ordered Ta0.5Nb0.5C in P-6m2, no. 187
functional: DFT-PBEsol
atomic volume: 11.3 A^3/atom

Nb2WIrO8 (niobium tungsten iridium oxide) in Cmm2, no. 35
functional: DFT-PBE
remark: doubtful
electronic DOS in a window of about ±0.4 eV centered on the Fermi energy: 0.332 states/eV per atom

Ni20B6Sn3 in Fm-3m, no. 225, -1.5% uniaxial strain along [111]
functional: DFT-r2SCAN
atomic volume: 10.2 A^3/atom
measured: unstrained Ni20B6Sn3 (Fm-3m): volume = 10.26 Å³/atom (diffraction)

GeInSbTe4, sheet, on the lattice of GeBiSbTe4
functional: DFT-PBEsol
remark: doubtful
work function: 4.51 eV

K2TaNbS6 in P4/mmm
functional: DFT-PBEsol
remark: doubtful: it includes the strain energy of another functional's geometry
heat of formation: -1.03 eV per atom

BAlAsSb in R3m, no. 160
functional: r2SCAN+D3(BJ)
electron band mass: 0.33 m_0

ZrMoN2 in P-3m1
functional: revTPSS
remark: doubtful
electronic DOS in a window of about ±0.2 eV centered on the Fermi energy: 0.306 states/eV per atom

CdFeTe2 (cadmium iron telluride) in P-4m2, no. 115, +2% biaxial strain in the (001) plane
functional: DFT-PBE
atomic volume: 31.8 A^3/atom

Sr2InNbS6 in Pmm2
functional: DFT-PBE
hole conductivity effective mass (directional harmonic mean): 0.711 m_0

TiNb3O8 (titanium niobium oxide) in Immm, no. 71, -2% biaxial strain in the (001) plane
functional: DFT-PBEsol
electronic DOS in a window of about ±0.4 eV centered on the Fermi energy: 0.449 states/eV per atom
energy difference ΔE with respect to the unstrained lattice: 16.37 meV/atom
mean in-plane stress (negative in compression): -11.53 GPa

rock-salt rubidium fluoride, -1% biaxial strain in the (110) plane
functional: DFT-PBE
crystal density: 3.707 g/cc
mean NN distance: 2.843 angstrom
shortest Rb nearest-neighbour distance: 2.843 angstrom
largest Rb–ligand distance in the first coordination shell: 2.869 angstrom
strain along the (110) plane normal: 0.812 %
measured: unstrained RbF (NaCl structure, Fm-3m): density = 3.8665 g/cm³

ScInAlN3 (scandium indium aluminum nitride) in P3m1, no. 156, -4.5% uniaxial strain along [1-100]
functional: DFT (LDA)
energy difference ΔE with respect to the unstrained lattice: 26.47 meV/atom
applied uniaxial stress (σ > 0 for tension): -18.22 GPa

Nb6BC3 in Amm2, no. 38
functional: r2SCAN+SOC
remark: doubtful: it includes the strain energy of another functional's geometry
heat of formation: -0.38 eV per atom

SrPbRu2O6 (strontium lead ruthenium oxide) in Pmma, no. 51, Pmma order with 67% unlike pairs
functional: r2SCAN+rVV10
electronic DOS in a window of about ±0.4 eV centered on the Fermi energy: 0.316 states/eV per atom
near-E_F spin polarization: -78.03 %
largest local magnetic moment (spin contribution): 1.132 μB

ZrSnSi8C10 in R3m, no. 160
functional: GFN1-xTB (tight binding)
electron band mass: 4.25 m_0

zinc oxide (ZnO) in P42/mnm, no. 136
functional: PET-OMat-S (machine-learned potential)
remark: without LO-TO splitting
highest phonon wavenumber at q = 0 (without LO–TO splitting): 553 cm-1
measured: ZnO (P63mc): highest zone-centre phonon = 551.7 cm⁻¹ (single crystal, 10 K, inelastic neutron scattering)

Mo2SSe2Te in Cm, +2.4% uniaxial strain along [001], other dimensions held
functional: r2SCAN+D3(BJ)
mean NN distance: 2.526 angstrom
shortest Te nearest-neighbour distance: 2.695 angstrom
largest Te–ligand distance in the first coordination shell: 2.712 angstrom

osmium diselenide (OsSe2) in Pa-3, no. 205
functional: DFT-PBEsol
a-axis length: 5.943 angstrom
crystal density: 11.02 g/cc
mean NN distance: 2.469 angstrom
measured: a = 5.945 Å (pyrite type)

SrGaGeH in P3m1, no. 156, +2% biaxial strain in the (10-10) plane, other dimensions held
functional: DFT-PBE
energy difference ΔE with respect to the unstrained lattice: 4.359 meV/atom
mean in-plane stress (negative in compression): 2.018 GPa

ordered Ga0.2Al0.8P in Imm2, no. 44
functional: GFN1-xTB (tight binding)
atomic volume: 21.6 A^3/atom

ZrTiO4 in P21/m, at 15 GPa
functional: DFT-PBEsol
a-axis length: 5.498 angstrom
b-axis length: 3.261 angstrom
length of lattice vector c: 7.325 angstrom
crystal density: 5.668 g/cc
mean NN distance: 1.951 angstrom
shortest Zr nearest-neighbour distance: 2.024 angstrom
measured: ZrTiO4 (orthorhombic, Pbcn) at ambient pressure: density = 5.15 g/cm³ (theoretical density from unit cell)

ordered W0.75Mo0.25Ge0.25Si1.75 in Cm, no. 8
functional: LAK
electronic DOS in a window of about ±0.4 eV centered on the Fermi energy: 0.095 states/eV per atom

MoReS4 (molybdenum rhenium sulfide) in P-6m2, no. 187, at 0.5 GPa
functional: PBE+D3(BJ)
atomic volume: 16.8 A^3/atom

In-Cu-Sn compound In2Cu3Sn2 in C2/m, no. 12
functional: DFT-PBE
heat of formation: 0.13 eV per atom

α-tungsten trioxide in P4/nmm, no. 129, +3% uniaxial strain along [110]
functional: DFT-PBE
remark: without LO-TO splitting
highest phonon wavenumber at q = 0 (without LO–TO splitting): 970 cm-1

sodium hexafluoroantimonate (NaSbF6) in Fm-3m, no. 225, +0.8% uniaxial strain along [110]
functional: PBE0@PBE
theoretical direct band gap: 8.215 eV

CdZn11 in Pmm2, +0.5% biaxial strain in the (100) plane
functional: DFT-PBE
remark: doubtful
electronic DOS in a window of about ±0.4 eV centered on the Fermi energy: 0.258 states/eV per atom

ordered Ba0.5Ca0.5TiO3 in Pm, no. 6, at 8 GPa
functional: PW91
hole conductivity effective mass (directional harmonic mean): 1.192 m_0

GeZnO2 in R-3m
functional: PBE0@PBE
theoretical direct band gap: 2.256 eV

Ga2AlAs3 in P3m1
functional: HSE06+D3(BJ)
theoretical direct band gap: 1.392 eV

half-Heusler TiNiSi
functional: DFT-PBE
heat of formation: -0.76 eV per atom

Ba2SrHf3O9 (barium strontium hafnium oxide) in Cmmm, no. 65
functional: DFT-r2SCAN
heat of formation: -3.64 eV per atom